| Crystal | Symmetry | Case | Method | Remark | Calculated VBM–CBM gap [eV] | measured |
|---|---|---|---|---|---|---|
| Cu3VSe3Te | R3m | lattice fixed to that of Cu3VS3Te | r²SCAN | - | 0.81 | - |
| In2GaAl2As5 | R3m | - | r2SCAN+D3(BJ)-ATM | - | 0.68 | - |
| mercuric sulfide | Pmmn | lattice fixed to that of HgSe | r2SCAN0 | - | 1.48 | unstrained HgS (red, P3121): band gap = 2.07 eV |
| CdGaF6 | R-3 | - | HSE12s | - | 0.00 | - |
| Ba2RuGaO6 | Fm-3m | - | HSE06 | not the ground state | 2.11 | - |
| In2Al2AsSb3 | Pmm2 | lattice fixed to that of In2Ga2AsSb3 | GW (G₀W₀@PBEsol) | - | 0.84 | - |
| Sc9Hf2Zr | Immm | -1.5% strain applied along the [010] axis | HSEsol | - | 0.00 | - |
| MgLa2Zn | Fm-3m | - | HISS | - | 0.00 | - |
| Zr3Ti6CN2 | C2/m | under biaxial strain of +2.4% in the (001) plane | HSE06 | - | 0.00 | - |
| CaMg2NP | P4/mmm | - | LDA | - | 0.33 | - |
| lithium peroxide | C2/m | pressurized to 1.5 GPa | HSE06 | - | 4.98 | LiO (P63/mmc) at ambient pressure: optical gap = 3.0 eV (powder, 295 K, UV/Vis diffuse reflectance) |
| Cs3RbLi2P2 | Pm | - | r2SCAN+SOC | - | 1.41 | - |